Calculated properties

Crystal  Symmetry  System  Functional  Result
MgAl$_{2}$GeN$_{4}$  #121  pH: 7  a Pourbaix diagram (r2SCAN, with tabulated energies of ions and oxides)  energy above the Pourbaix hull at pH = 7 and E = 1.23 V 2.94 eV/atom; atomic fraction lost to dissolution or gas evolution at pH 7 and 1.23 V (excluding O and H) 62 %; volume ratio of oxygen-containing solid products to the parent phase at pH 7 and 1.23 V 1.1
SmCo₂Si₂(001)  I4/mmm  spin-unpolarized  DFT-PBEsol  surface formation energy 1.8 J/m^2
HfTeSe  #11  $\mathrm{V_{Se}}^{0}$  r2SCAN+rVV10  total magnetic moment difference (cell with one vacancy minus perfect cell) 0.00 Bohr magnetons
InPt₂Dy (20-23) surface  P6₃/mmc, No. 194  -  DFT-r2SCAN  surface formation energy 1.3 J/m^2